Calculated properties

A freestanding sheet of beta-gallium selenide (number of layers: 2) was studied in PBEsol+D3(BJ), where its ionization potential equals 5.46 eV. When GaSe (P-6m2) is measured, the ionisation energy is 5.4 eV (ultraviolet photoemission in ultrahigh vacuum).